TiCu (P6_3/mmc) by PBE -> E_f 0.3 eV/atom; vs lab value: TiCu (P4/nmm): formation enthalpy = -19.2 kJ/mol (powder, high-temperature calorimetry)
Sc3InAl2N6 (Cm) by r2SCAN -> E_f -1.5 eV/atom
ScGa3O6 (Cm) by PBE -> E_f -2.2 eV/atom
ZrAl5C6 (C2/m) by PBE -> E_f 0.3 eV/atom
indium monoantimonide (P4/mmm) by PBE -> E_f 0.1 eV/atom; vs lab value: InSb (F-43m): formation enthalpy = -7.44 kcal/mol (298 K)
RbKAl2F8 (Cmmm) by rVV10 -> E_f -3.5 eV/atom
Na2MnO2 (C2/c) by PBE+U -> E_f -1.7 eV/atom
In3Ga4P2As5 (R3m) by PET-OMAD-S (machine-learned potential) -> E_f -0.2 eV/atom